At the HSEsol level, a neutral Ru-on-Hf antisite (Ru_Hf) (13-fold site) in Hf₆RuAl₂ [P-62m, no. 189] (supercell of 27 atoms) shows a mean density of states in a window of roughly ±0.4 eV centred on EF of 0.664 states/eV per atom.
According to DFT (LDA), the (110) La₄SbSe₂S surface [Imma, no. 74] (12.2 Å thin film) (remark: doubtful: it includes the strain energy of another functional's geometry) has a surface energy per unit area of 0.65 J/m2.
At the PET-OMAD-S+D3(BJ) (machine-learned potential) level, a sheet of ZrSn2S6 [P-31m] (2 layers) shows a cleaving energy of 0.53 J/m2.
According to DFT (r2SCAN), Cu₂Sn₃ [R-3c, no. 167] has a cell length a of 6.817 Å, a c-axis length of 15.67 Å, a mass density of 7.633 g/cc, a mean NN distance of 2.557 Å and a smallest interatomic separation of 2.495 Å.
According to DFT-PBEsol, the (11-20) Ba₂SnTe₃ surface [P-3m1, no. 164] (4.8 Å thin film) has a CBM depth below vacuum of 2.30 eV.
At the r²SCAN+rVV10 level, Se at the O position (Se_O) in cubic strontium titanate (1-in-24 replacement) (remark: doubtful: the cell's symmetry or starting geometry may have kept it from a lower structure) shows a calculated max. energy gap near EF of 1.572 eV and a calculated ε(lowest unoccupied) − ε(highest occupied) of 1.572 eV. In experiments on undoped SrTiO3 (cubic perovskite, Pm-3m), the band gap is 3.2 eV.
According to rVV10, iridium(III) bromide (IrBr₃) [C2/m, no. 12] has a volume of 27.0 Å3/atom. As measured, it has a volume of 25.96 Å³/atom (diffraction).
At the DFT (LDA) level, the (100) In₂AlSb₃ surface [Pmmn, no. 59] (7.5 Å thin film) shows a WF of 4.32 eV.
At the DFT (r2SCAN) level, the (100) Ta₄CoSi surface [I422, no. 97] (6.1 Å thin film) shows a WF of 3.53 eV.
According to DFT (LDA), Sb at the Bi position (Sb_Bi) (site 2 of 2) in GeBi₄Te₇ [P-3m1, no. 164] (1-in-12 replacement) (remark: doubtful: it includes the strain energy of another functional's geometry) has a substitutional energy of 0.25 eV.
At the DFT (r2SCAN) level, a neutral Zn-on-Mo antisite (Zn_Mo) in Mo₂Zn₉Al₃ [P-3m1, no. 164] (42-atom supercell, referenced to the pure elements) shows an energy of formation of 2.40 eV.
According to DFT-PBEsol, the (010) U₂CrN₃ surface [Immm, no. 71] (7.4 Å thin film) (remark: doubtful) has a surface energy per unit area of 2.36 J/m2.